According to PBE, orthorhombic Pt3Mg3SnSb in No. 25 has a crystallographic density D_x of 10.05 g cm⁻³, a mean nearest-neighbor separation of 2.749 Å, a unit cell dimension a of 4.733 Å, a unit-cell edge length b of 6.513 Å, a lattice parameter c of 4.818 Å and a mean bond length between the Mg site and its 12 nearest neighbours of 2.991 Å.
According to rVV10, monoclinic Zr2SnMoSe8 in No. 10 has a crystallographic density D_x of 5.510 g cm⁻³, a mean nearest-neighbor separation of 2.661 Å, a unit cell dimension a of 6.757 Å, a unit-cell edge length b of 3.746 Å, a lattice parameter c of 12.46 Å and a β (conventional cell) of 100.6 degrees.
At the PBE level, hexagonal iron platinum in No. 187 shows a crystallographic density D_x of 14.76 g cm⁻³, a mean nearest-neighbor separation of 2.696 Å, a unit cell dimension a of 2.730 Å, a lattice parameter c of 4.375 Å and a mean bond length between the Pt site and its 12 nearest neighbours of 2.713 Å. In experiments on FePt (tetraferroplatinum, P4/mmm), the density is 15.07 g/cm³.
At the LDA level, orthorhombic LiCo4Au2Cd in No. 47 shows a crystallographic density D_x of 11.81 g cm⁻³, a mean nearest-neighbor separation of 2.507 Å, a unit cell dimension a of 2.652 Å, a unit-cell edge length b of 5.228 Å, a lattice parameter c of 7.593 Å and a mean bond length between the Co site and its 12 nearest neighbours of 2.651 Å.
At the PBE level, triclinic Sc2AlGaN4 in No. 2 (ordered P-1 structure with 60% unlike-atom pairs) shows a crystallographic density D_x of 4.831 g cm⁻³, a mean nearest-neighbor separation of 2.117 Å, a unit cell dimension a of 5.338 Å, a unit-cell edge length b of 6.170 Å and a lattice parameter c of 6.181 Å.
At the PBEsol level, monoclinic GaAl2BAs4 in No. 8 shows a crystallographic density D_x of 4.423 g cm⁻³, a mean nearest-neighbor separation of 2.274 Å, a unit cell dimension a of 14.27 Å, a unit-cell edge length b of 3.832 Å, a lattice parameter c of 6.693 Å and a β (conventional cell) of 117.0 degrees.
At the PBE level, trigonal AlIn5N6 in No. 157 shows a crystallographic density D_x of 6.314 g cm⁻³, a mean nearest-neighbor separation of 2.063 Å, a unit cell dimension a of 6.064 Å, a lattice parameter c of 5.657 Å and a mean bond length between the In site and its 4 nearest neighbours of 2.184 Å.
At the PBE+D3(BJ) level, Pt4S3Se2Te3 in P3m1 shows a crystallographic density D_x of 9.511 g cm⁻³, a mean nearest-neighbor separation of 2.572 Å, a unit cell dimension a of 3.605 Å, a lattice parameter c of 21.98 Å and a mean bond length between the Pt site and its 6 nearest neighbours of 2.584 Å.
According to PBEsol, cotunnite-type CaH2 in Pnma has a crystallographic density D_x of 2.040 g cm⁻³, a mean nearest-neighbor separation of 2.269 Å, a unit cell dimension a of 5.808 Å, a unit-cell edge length b of 3.532 Å, a lattice parameter c of 6.683 Å and a mean bond length between the Ca site and its 9 nearest neighbours of 2.373 Å. As measured, CaH2 (Pnma) has a density of 1.9 g/cm³ (distorted PbCl2 type) and a = 5.925, b = 3.581, c = 6.776 Å (diffraction, on the paper's own axes).
At the r²SCAN level, cubic thorium hexaboride in No. 221 (biaxial ε_∥ = +0.8%, (001) plane) shows a crystallographic density D_x of 7.006 g cm⁻³, a mean nearest-neighbor separation of 1.832 Å, a minimum distance from B to its nearest neighbors of 1.624 Å, a largest B–ligand distance in the first coordination shell of 1.770 Å and an ε_zz (z normal to the (001) plane) of -0.117 %. When unstrained ThB6 (CaB6 type, Pm-3m) is measured, the density is 7.12 g/cm³ (X-ray density).
According to PBE, rhombohedral HgPbAsBi in No. 160 has a crystallographic density D_x of 7.781 g cm⁻³, a mean nearest-neighbor separation of 2.777 Å, a unit cell dimension a of 4.657 Å, a lattice parameter c of 23.58 Å and a mean bond length between the Pb site and its 4 nearest neighbours of 2.927 Å.
According to PBE, La2TiScO6 in R-3 has a crystallographic density D_x of 5.939 g cm⁻³, a mean nearest-neighbor separation of 2.117 Å, a unit cell dimension a of 5.774 Å, a lattice parameter c of 13.55 Å and a mean bond length between the Sc site and its 3 nearest neighbours of 2.107 Å.
At the PBEsol level, orthorhombic LiGaSTe in No. 39 shows a crystallographic density D_x of 3.993 g cm⁻³, a mean nearest-neighbor separation of 2.423 Å, a unit cell dimension a of 8.464 Å, a unit-cell edge length b of 8.345 Å, a lattice parameter c of 11.13 Å and a mean bond length between the Li site and its 4 nearest neighbours of 2.608 Å.
At the PBE level, rhombohedral Na4CrPtF12 in No. 166 shows a crystallographic density D_x of 3.720 g cm⁻³, a mean nearest-neighbor separation of 2.066 Å, a unit cell dimension a of 5.567 Å, a lattice parameter c of 28.28 Å and a mean bond length between the Na site and its 12 nearest neighbours of 2.825 Å.
According to r²SCAN+D3(BJ), trigonal thallium gallium sulfide in No. 156 has a crystallographic density D_x of 5.832 g cm⁻³, a mean nearest-neighbor separation of 2.465 Å, a unit cell dimension a of 3.747 Å and a mean bond length between the Tl site and its 4 nearest neighbours of 2.575 Å. Measurements on TlGaS2 (C2/c) find a density of 5.72 g/cm³ (single crystal, 293 K).
At the PBEsol level, Mn3AgZn4 in Cmmm shows a crystallographic density D_x of 8.248 g cm⁻³, a mean nearest-neighbor separation of 2.600 Å, a unit cell dimension a of 7.176 Å, a unit-cell edge length b of 7.826 Å, a lattice parameter c of 3.830 Å and a mean bond length between the Ag site and its 12 nearest neighbours of 2.698 Å.
According to PBE, cubic ordered SnSe0.75S0.25 in No. 221 has a crystallographic density D_x of 5.706 g cm⁻³, a mean nearest-neighbor separation of 3.002 Å, a unit cell dimension a of 6.004 Å and a mean bond length between the Sn site and its 6 nearest neighbours of 3.002 Å.
According to PBEsol, tetragonal CuSnO2 in No. 129 has a crystallographic density D_x of 5.634 g cm⁻³, a mean nearest-neighbor separation of 2.091 Å, a unit cell dimension a of 3.804 Å, a lattice parameter c of 8.727 Å and a mean bond length between the Cu site and its 4 nearest neighbours of 1.958 Å.
At the r²SCAN level, monoclinic TaTiN2 in No. 8 shows a crystallographic density D_x of 8.486 g cm⁻³, a mean nearest-neighbor separation of 1.986 Å, a unit cell dimension a of 12.72 Å, a unit-cell edge length b of 3.159 Å, a lattice parameter c of 5.551 Å and a β (conventional cell) of 115.7 degrees.
According to PBEsol, Ge5C3 in P-43m has a crystallographic density D_x of 5.742 g cm⁻³, a mean nearest-neighbor separation of 2.086 Å, a unit cell dimension a of 4.869 Å and a mean bond length between the Ge site and its 4 nearest neighbours of 2.145 Å.
According to PBEsol, tetragonal ordered ZnSe0.5Te0.5 in No. 115 has a crystallographic density D_x of 5.599 g cm⁻³, a mean nearest-neighbor separation of 2.504 Å, a unit cell dimension a of 4.142 Å, a lattice parameter c of 5.830 Å and a mean bond length between the Zn site and its 4 nearest neighbours of 2.534 Å.
According to PBEsol, trigonal ordered Sn0.5Si0.5C in No. 156 (ordered P3m1 structure with 38% unlike-atom pairs) has a crystallographic density D_x of 5.434 g cm⁻³, a mean nearest-neighbor separation of 1.962 Å, a unit cell dimension a of 3.321 Å and a lattice parameter c of 21.86 Å.
At the PBEsol level, rock salt zirconium monocarbide shows a crystallographic density D_x of 6.742 g cm⁻³, a mean nearest-neighbor separation of 2.334 Å, a unit cell dimension a of 4.668 Å and a mean bond length between the Zr site and its 6 nearest neighbours of 2.334 Å. As measured, it has a density of 6.73 g/cm³ (cubic, 293 K) and a = 4.698 Å (B1 (NaCl), MC_x).
According to r²SCAN, monoclinic Ga7As3Sb4 in No. 8 has a crystallographic density D_x of 5.450 g cm⁻³, a mean nearest-neighbor separation of 2.521 Å, a unit cell dimension a of 18.23 Å, a unit-cell edge length b of 4.204 Å, a lattice parameter c of 10.28 Å and a β (conventional cell) of 111.8 degrees.